Task: estimate the SevenNet-0 (machine-learned potential) result for Mo2Co [I4/mcm] (remark: without LO-TO splitting).
Answer: highest phonon wavenumber at q = 0 (without LO–TO splitting) 255 cm^-1

Task: estimate the PBE+D3(BJ) result for 3R-MoSe2 (ε_biax = +0.75% in the (0001) plane) (remark: without LO-TO splitting).
Answer: highest phonon wavenumber at q = 0 (without LO–TO splitting) 344 cm^-1
Measurements on MoSe2 (monolayer, P63/mmc) find a highest zone-centre phonon of 355.1 cm⁻¹ (monolayer, 4 K, near-resonant Raman).

Task: estimate the PET-MAD-S 1.6 (machine-learned potential) result for an ultrathin sheet of Si (remark: without LO-TO splitting).
Answer: highest phonon wavenumber at q = 0 (without LO–TO splitting) 609 cm^-1

Q: What does PBE+D3(BJ) give for WS2 [P63/mmc, hexagonal] (ε_biax = -1.5% in the (0001) plane) (remark: without LO-TO splitting)?
A: The highest phonon wavenumber at q = 0 (without LO–TO splitting) is 445 cm^-1.
Measurements on unstrained WS2 (P63/mmc) find a highest zone-centre phonon of 438.3 cm⁻¹ (powder, 300 K, infrared reflectance).